First-principles data

AlIn₃Sb₄ (space group P4̄3m)
functional: PET-OMAD-S (machine-learned potential)
average volume per atom: 33.1 Å3/atom

In₂NP (space group P4̄m2)
functional: DFT-PBEsol
remark: without LO-TO splitting
top zone-centre optical mode: 431 cm-1

anti-NiAs-type niobium mononitride, +1% (0001) biaxial strain
functional: DFT-PBEsol
lattice parameter a: 2.988 Å
unit-cell parameter c: 5.481 Å
crystal density: 8.381 g/cm3
average nearest-neighbor distance: 2.203 Å
d_min(N–first shell): 2.203 Å
maximum first-shell bond length around nitrogen: 2.203 Å
lab value: unstrained NbN (δ', anti-NiAs type, P63/mmc): a = 2.968, c = 5.549 Å (298 K); unstrained NbN (δ, cubic, B1 (rock-salt), Fm-3m): density 8.47 g/cm³ (calculated from X-ray lattice constants)

MoZrN₂ (space group P4/nmm)
functional: DFT-PBEsol
lowest optical phonon frequency at Γ (imaginary shown as negative): -177.9 cm-1

rock salt magnesium sulphide (space group Fm3̄m), +1.5% axial strain in the [110] direction
functional: DFT-r2SCAN
computed E_gap: 3.28 eV

wurtzite ZnS (space group P63mc), -1% uniaxial strain along [0001]
functional: DFT-r2SCAN
orientationally averaged effective hole mass (harmonic average): 0.448 m0
lab value: unstrained ZnS (P63mc): hole mass 0.49 m_e (in the basal plane, top)

BeHgS2 (space group R3m), +3.6% uniaxial strain along [0001]
functional: DFT-PBEsol
average transverse strain: -1.265 %

B2 LiAg
functional: WC
average volume per atom: 15.2 Å3/atom
lab value: volume 15.90 Å³/atom (diffraction)

VFe₂Cd (space group Fm3̄m)
functional: DFT (LDA)
magnetic moment: 0.25 μ_B/atom

delta-titanium dihydride (space group Fm3̄m), at a pressure of 4 GPa
functional: DFT-PBEsol
lattice parameter a: 4.340 Å
crystal density: 4.054 g/cm3
average nearest-neighbor distance: 1.879 Å
d_min(H–first shell): 1.879 Å
maximum first-shell bond length around hydrogen: 1.879 Å
(V − V_0)/V_0: -2.469 %
lab value: TiH2 (cubic, Fm-3m) at ambient pressure: a = 4.475 Å (300 K); TiH2 (fcc, Fm-3m) at ambient pressure: density 3.75 g/cm³

Mg₃ZnS₄ (space group P4̄3m)
functional: PET-OMAD-S (machine-learned potential)
S-wave velocity of the polycrystalline material: 2.776 km/s
Debye characteristic temperature from elastic data: 333.3 K

ZrAl₃ (zirconium trialuminide) (space group Pm3̄m), using the ZrIr₃ cell parameters
functional: RPBE+SOC
density of states N(E) averaged over approximately E_F ± 0.2 eV: 0.409 states/eV per atom
mean Fermi velocity ⟨v_F⟩: 7.514 10⁵ m/s